Simulation summary

1. Y2O3 (P63cm, hexagonal): DFT (r2SCAN) V/N 15.0 Å³/atom [experimental value: Y2O3 (Ia-3): volume 14.87 Å³/atom (diffraction)]
2. Cr2P2O7 (C2/m): r²SCAN+U V/N 11.7 Å³/atom [experimental value: Cr2P2O7 (C2/c): volume 11.83 Å³/atom (140 K, diffraction)]
3. LaCu3AlTc3O12 (R-3, rhombohedral): r²SCAN+U V/N 10.4 Å³/atom
4. La2SiO4 (Cmcm, orthorhombic): DFT (r2SCAN) V/N 16.3 Å³/atom
5. Tl2BaTe2O8 (R-3m, rhombohedral): DFT (r2SCAN) V/N 18.5 Å³/atom
6. Ba2OTe (P4/nmm, tetragonal): DFT (r2SCAN) V/N 32.4 Å³/atom [experimental value: volume 31.49 Å³/atom (200 K, diffraction)]
7. Y2Zn2Se5 (Cm, monoclinic): r²SCAN+rVV10 V/N 25.8 Å³/atom
8. PdRuMoO6 (Pnnn, orthorhombic): DFT (r2SCAN) V/N 11.5 Å³/atom
9. CuF2 (P4122): r²SCAN+rVV10 V/N 11.9 Å³/atom [experimental value: CuF2 (P21/c): volume 11.57 Å³/atom (diffraction)]
10. Zn2SnO3(CO3) (C2/m, monoclinic): r²SCAN+rVV10 V/N 11.1 Å³/atom
11. K4Ag3SnF14 (R-3m): DFT (r2SCAN) V/N 17.0 Å³/atom
12. Ca2RuO5 (P21/c, monoclinic): r²SCAN+rVV10 V/N 12.4 Å³/atom
13. Ta3V (Pm, monoclinic), no spin: DFT (r2SCAN) V/N 17.1 Å³/atom
14. Mo3Bi (I4/mmm, tetragonal): r²SCAN+rVV10 V/N 19.7 Å³/atom
15. Fe2Ga2Ge3 (P-4m2): DFT (r2SCAN) V/N 17.8 Å³/atom
16. TiWC2 (P4/mmm, tetragonal): DFT (r2SCAN) V/N 10.2 Å³/atom